DFT results

SrFeRhAs2 in I-4m2, tetragonal, (1 0 0) face, 4.0 Å thick film | r2SCAN+rVV10 | largest local magnetic moment (spin contribution) 2.757 Bohr magnetons
LiLa2MoO6 in P21/c, monoclinic | r²SCAN | largest local magnetic moment (spin contribution) 0.555 Bohr magnetons
MgLa2VO6 in R-3, rhombohedral, (11-20) face, 11.1 Å thick film | HISS (remark: doubtful: the result may have an error that comes from the set-up or the analysis) | largest local magnetic moment (spin contribution) 0.824 Bohr magnetons
YbNi4Au in F-43m, neutral Ni vacancy, 24-atom cell | GGA-PBEsol | largest local magnetic moment (spin contribution) 0.423 Bohr magnetons
Co2TiO4 in Imma, orthorhombic | BLYP (remark: not the ground state) | largest local magnetic moment (spin contribution) 2.537 Bohr magnetons [lab value: Co2TiO4 (alloy, Fd-3m): ordered moment = 2.11 μB (for Co, 1.6 K, neutron powder diffraction)]
VMnIr2 in P4/mmm, tetragonal, neutral vacancy on the Mn sublattice (v_Mn), 32-atom simulation cell | r2SCAN+rVV10 (remark: doubtful: the cell, or its vacuum, may be too small for this result) | largest local magnetic moment (spin contribution) 3.444 Bohr magnetons
SrCu2O2 in I41/amd, Ir substituting for Sr, 25% Ir | r²SCAN (remark: doubtful: the result may have an error that comes from the set-up or the analysis) | largest local magnetic moment (spin contribution) 1.158 Bohr magnetons
cubic pyrochlore Ca2Nb2O7, Cr-for-Nb substitution (Cr_Nb), substituted fraction x = 1/8 | r²SCAN (remark: doubtful) | largest local magnetic moment (spin contribution) 1.376 Bohr magnetons